LDA gives KO3Br (space group R3m) (+3.6% biaxial strain parallel to (0001), zero out-of-plane strain) a CBM effective mass of 0.61 m_0. r²SCAN predicts that CsO3Cl (space group R3m) has a CBM effective mass of 1.40 m_0. EAM (force field) gives Cu3Pt (space group Fm-3m) a volume of 12 Å³ per atom. PBEsol gives D022 VNi3 a ρ_calc of 8.758 g/cm^3, an average nearest-neighbor distance of 2.460 Å, a lattice parameter along the a axis of 3.479 Å, a c-axis lattice parameter of 7.113 Å and a mean V-site bond distance (CN = 12) of 2.478 Å. When VNi3 (I4/mmm) is measured, a = 3.54, c = 7.22 Å (D0_22). LDA predicts that CdPb (space group P4/mmm) has a D(E) averaged from about 0.4 eV below to about 0.4 eV above E_F of 0.425 states/eV per atom. PBEsol gives Cd3SnS4 (space group P4/mmm) an elastic stiffness c33 of 145.6 GPa, an elastic stiffness c44 of 28.31 GPa, a VRH Poisson's ratio of 0.305, a v_L (polycrystal) of 4.558 km s⁻¹, a transverse elastic wave velocity in the polycrystal of 2.416 km s⁻¹ and a θ_D from the mean sound velocity of 293.0 K. PBEsol gives Ga2AlNAs2 (space group I-4m2) a softest optical mode frequency at q = 0 (negative if unstable) of 70.84 1/cm. PBE gives Ge3Si (space group P-4m2) (-1.5% biaxial strain in the (001) plane) a volume of 23 Å³ per atom. MACE-MPA-0 (machine-learned potential) gives NaNCO (space group R3m) a volume of 15 Å³ per atom. Experiment gives NaNCO (R3m) a volume of 13.93 Å³/atom (diffraction). PBE predicts that O3-NaRhO2 (+3% biaxial strain parallel to (0001), zero out-of-plane strain) has an E(ε) − E(0) of 19.55 meV atom⁻¹ and an average in-plane normal stress (+ tensile, − compressive) of 9.181 GPa. r²SCAN predicts that ordered In0.5Al0.5P (space group R-3m) (using the InGaP2 cell parameters) has a D(E) averaged from about 0.2 eV below to about 0.2 eV above E_F of 0.438 states/eV per atom, an average Fermi velocity of 5.570 10⁵ m/s, a Drude ħω_p (rms average over x, y and z) of 5.067 eV, an in-plane Drude plasma frequency of 4.754 eV, an unscreened plasma frequency along c of 5.642 eV and an orientation-averaged ρλ product of 13.45 10⁻¹⁶ Ω m². GFN1-xTB (tight binding) gives 3C-SiC (space group F-43m) (+1% biaxial strain parallel to (001), zero out-of-plane strain) (remark: doubtful: the result may have an error that comes from the set-up or the analysis) a CBM effective mass of 0.44 m_0. Experimentally, unstrained SiC (zincblende, F-43m) has an electron mass of 0.31 m_e. PBE gives PtCu (space group Pmmn) a D(E) averaged from about 0.2 eV below to about 0.2 eV above E_F of 0.806 states/eV per atom and an average Fermi velocity of 3.705 10⁵ m/s. LDA gives ordered AlAs0.5Sb0.5 (space group P-4m2) a formation energy of -0.3 eV atom⁻¹. PBEsol gives epsilon-HfH2 (space group I4/mmm) a lattice parameter along the a axis of 3.466 Å, a c-axis lattice parameter of 4.228 Å, a ρ_calc of 11.80 g/cm^3, an average nearest-neighbor distance of 2.030 Å and a mean nearest-neighbour (NN) distance of hafnium for a coordination number of 8 of 2.030 Å. When it is measured, a = 3.461, c = 4.395 Å (diffraction) and the density is 11.4 g/cm³. PBE predicts that ordered LiI0.875Cl0.125 (space group Fm-3m) has a CBM effective mass of 0.41 m_0. WC predicts that ordered Mg0.5Zn0.5O (space group R-3m) ((11-20) biaxial strain, ε = +1.5%) has a theoretical lowest direct band-gap energy E_dir of 2.695 eV. In experiments on Mg0.5Zn0.5O (alloy, P63mc), the band gap is 4.5 eV (film). MACE-MPA-0 (machine-learned potential) gives Au2InSn (space group P-6m2) a formation energy of -0.2 eV atom⁻¹. r²SCAN predicts that CsCl-type MgPd (space group Pm-3m) (-1% biaxial strain in the (001) plane) has a theoretical VBM–CBM gap of 0.0 eV. PBEsol gives TaMo3 (space group Fm-3m) a volume of 16 Å³ per atom. PBEsol gives TaTiMoP3 (space group P3m1) a volume of 15 Å³ per atom. LDA (VWN) gives rutile SnO2 (space group P42/mnm) (+1.5% biaxial strain parallel to (001), zero out-of-plane strain) a theoretical VBM–CBM gap of 0.5 eV. In experiments on unstrained SnO2 (P42/mnm), the band gap is 3.6 eV (300 K, optical). revPBE predicts that purple plague (AuAl2) (space group Fm-3m) has a formation energy of -0.4 eV atom⁻¹. As measured, AuAl2 (Fm-3m) has a formation enthalpy of -30.2 kcal/mol (298 K). PBEsol gives AlBN2 (space group P-4m2) ((001) biaxial strain, ε = +3%) a lattice parameter along the a axis of 2.880 Å, a c-axis lattice parameter of 4.041 Å, a ρ_calc of 3.261 g/cm^3, an average nearest-neighbor distance of 1.718 Å, a smallest first-neighbour distance of boron of 1.672 Å and a longest B bond length in the first coordination shell of 1.672 Å. RPBE gives β-brass (CuZn) (at 8 gigapascals) a volume of 13 Å³ per atom. Measurements on CuZn (Pm-3m) at ambient pressure find a volume of 12.77 Å³/atom (diffraction). PBEsol gives TaCo2Ag (space group P4/mmm) a lattice parameter along the a axis of 3.955 Å, a c-axis lattice parameter of 3.354 Å, a ρ_calc of 12.87 g/cm^3 and an average nearest-neighbor distance of 2.593 Å. PBEsol predicts that NaCl-type SrO (at 6 gigapascals) (remark: without LO-TO splitting) has a maximum zone-center phonon frequency (no LO-TO splitting) of 240 1/cm. Measurements on SrO (Fm-3m) at ambient pressure find a highest zone-centre phonon of 224.2 cm⁻¹ (TO mode). PET-OMAD-S (machine-learned potential) gives Ca2NCl (space group R-3m) an elastic stiffness c44 of 36.90 GPa, a VRH Poisson's ratio of 0.229, a v_L (polycrystal) of 6.316 km s⁻¹, a transverse elastic wave velocity in the polycrystal of 3.745 km s⁻¹ and a θ_D from the mean sound velocity of 467.6 K. PET-OMAD-S (machine-learned potential) predicts that anatase-type ZrO2 (remark: without LO-TO splitting) has a maximum zone-center phonon frequency (no LO-TO splitting) of 604 1/cm. In experiments on ZrO2 (monoclinic, P21/c), the highest zone-centre phonon is 753 cm⁻¹ (powder, Raman spectroscopy). PBEsol predicts that KHgAs (space group P63/mmc) has an elastic stiffness c44 of 11.36 GPa, a VRH Poisson's ratio of 0.259, a v_L (polycrystal) of 2.965 km s⁻¹, a transverse elastic wave velocity in the polycrystal of 1.692 km s⁻¹ and a θ_D from the mean sound velocity of 181.1 K. r2SCAN+D3(BJ) predicts that α-Mg3Sb2 has a theoretical VBM–CBM gap of 0.6 eV. As measured, it has a band gap of 0.82 eV (α, 298 K). revPBE+D3 predicts that ordered Al0.25Ga0.75P (space group P-43m) (remark: doubtful: it includes the strain energy of another functional's geometry) has a formation energy of -0.5 eV atom⁻¹.